{"compound": "ruthenium dinitride", "space_group": "Pnnm", "system": "at 9 gigapascals", "method": "r²SCAN", "calculated band-gap energy [eV]": 0.00}
{"compound": "PbGeSi", "space_group": "C2/m", "method": "PBEsol", "remark": "without LO-TO splitting", "maximum zone-center phonon frequency (no LO-TO splitting) [cm^-1]": 403}
{"compound": "Cu3AgCl4", "space_group": "I-42m", "system": "+1.6% equibiaxial strain in (001)", "method": "HSEsol", "calculated band-gap energy [eV]": 2.08}
{"compound": "SnSi7C8", "space_group": "F-43m", "method": "LDA", "orientationally averaged effective hole mass (harmonic average) [m_e]": 0.662}
{"compound": "Cu2CdPbS4", "space_group": "I-42m", "system": "cell parameters taken from Cu2CdGeS4", "method": "r²SCAN", "lowest Γ-point phonon frequency excluding acoustic modes (imaginary reported as negative) [cm^-1]": 38.12}
{"compound": "aluminum antimonide", "system": "+2% equibiaxial strain in (111)", "experimental value": "unstrained AlSb (F-43m): volume = 28.86 Å³/atom (diffraction)", "method": "r²SCAN", "volume per atom [Å3/atom]": 30.4}
{"compound": "Ba2SrCaCu", "space_group": "P4/mmm", "system": "cell parameters taken from Ba2SrCaAg", "method": "PBEsol", "N(E) within ~0.2 eV of E_F [states/eV per atom]": 0.950, "intraband plasma frequency ω_p (isotropic average) [eV]": 2.276, "in-plane Drude plasma frequency [eV]": 2.302, "Drude ħω_p (c-axis component) [eV]": 2.222, "orientationally averaged ρλ figure of merit [10⁻¹⁶ Ω m²]": 36.49, "bulk resistivity × MFP, basal plane [10⁻¹⁶ Ω m²]": 36.86}
{"compound": "cubic perovskite strontium ferrate(IV)", "space_group": "Pm-3m", "system": "+4.5% [001] uniaxial strain, lateral dimensions fixed", "experimental value": "unstrained SrFeO3 (cubic perovskite, Pm-3m): ordered moment = 2.7 μB (for Fe, spiral order, near-stoichiometric oxygen)", "method": "HSE06", "N(E) within ~0.2 eV of E_F [states/eV per atom]": 0.083, "spin polarization near E_F [%]": 99.98, "largest single-site spin moment (m_max) [μ_B]": 3.678, "ΔE vs. the undeformed cell [meV per atom]": 17.40, "σ_uniaxial (tensile > 0) [GPa]": 10.13}
{"compound": "Hg2Mg4SeTe5", "space_group": "P3m1", "method": "PBEsol+D3(BJ)", "remark": "doubtful: it includes the strain energy of another functional's geometry", "E_form [eV/atom]": -0.53}
{"compound": "L12 VPt3", "system": "uniaxial [001] strain of -3%", "experimental value": "unstrained VPt3 (phase not stated): ordered moment = 1 μB (for V, 1.7 K, atomically ordered)", "method": "r²SCAN", "N(E) within ~0.2 eV of E_F [states/eV per atom]": 0.943, "mean magnitude of the group velocity on the Fermi surface [10⁵ m/s]": 2.909, "spin polarization near E_F [%]": 61.63, "largest single-site spin moment (m_max) [μ_B]": 1.726, "ΔE vs. the undeformed cell [meV per atom]": 10.37, "σ_uniaxial (tensile > 0) [GPa]": -7.210}
{"compound": "Zn2Hg3Te5", "space_group": "I-4m2", "method": "GW (G0W0@r2SCAN)", "calculated lowest direct band-gap energy E_dir [eV]": 0.696}
{"compound": "scandium(III) selenide", "space_group": "Pnma", "method": "rVV10", "volume per atom [Å3/atom]": 21.8}
{"compound": "Ni6TaSb", "space_group": "Cmmm", "method": "vdW-DF2", "volume per atom [Å3/atom]": 13.7}
{"compound": "BaSr3AsBiO", "space_group": "I4mm", "method": "r2SCAN+D3(BJ)-ATM", "volume per atom [Å3/atom]": 30.5}
{"compound": "Li2TlInI4", "space_group": "P2/m", "method": "r²SCAN", "crystallographic density D_x [g cm⁻³]": 5.027, "average nearest-neighbor distance ⟨d_NN⟩ [Å]": 3.172, "a [Å]": 7.770, "b-axis length [Å]": 4.490, "length of lattice vector c [Å]": 8.370, "β angle of the conventional unit cell [deg]": 108.0}
{"compound": "In2Al2P3As", "space_group": "R3m", "system": "uniaxial [0001] strain of +1%", "method": "r²SCAN", "total (electronic + ionic) dielectric constant": 11.4}